Calculated properties

Formula & Space group & Case & observed & Theory & Result \\
\hline
B27 TiSi(001) slab & - & 7.4 Å thick film & - & DFT (PBE) & density of states N(E) averaged over approximately E$_{F}$ ± 0.2 eV 1.031 states/eV per atom \\
Cd$_{2}$ZnSe$_{2}$Te(11-20) slab & P3m1 & 4.4 Å thick film & - & DFT (r2SCAN) & E$_{surf}$ 0.3 J/m^2 \\
ordered Sn$_{0.5}$Si$_{0.5}$O$_{2}$(010) slab & Cmmm & 6.5 Å thick film & - & DFT (PBE) & IP 7.5 eV \\
SnHf$_{2}$Ba$_{3}$O$_{9}$ & P4/mmm & - & - & DFT (PBEsol) & unit-cell edge length a 4.146 Å; lattice parameter c 12.37 Å \\
H4MnO2Br2 & C2/m & - & - & DFT (PBE) & total magnetic moment per atom 0.6 μ_B/atom \\
ordered Mg$_{0.6}$Zn$_{0.4}$O & - & (100) surface slab, ~13 Å thick ({211} of the parent cubic lattice) & - & PBE+D3 & vacuum work function 5.2 eV \\
CoCu & P4/mmm & - & - & DFT (PBE) & density of states N(E) averaged over approximately E$_{F}$ ± 0.4 eV 1.049 states/eV per atom; spin polarisation of the electronic states near the Fermi level -68.63 %; G$_{H}$ 52.47 GPa; Hill Young's modulus E$_{H}$ 142.4 GPa; largest on-site spin moment 1.685 μB; Poisson's ratio (Voigt–Reuss–Hill average) 0.357 \\
4H-NbSe$_{2}$ & - & - & volume 21.56 Å³/atom (diffraction) & PBE+D3(BJ) & mean atomic volume 21 Å³ per atom \\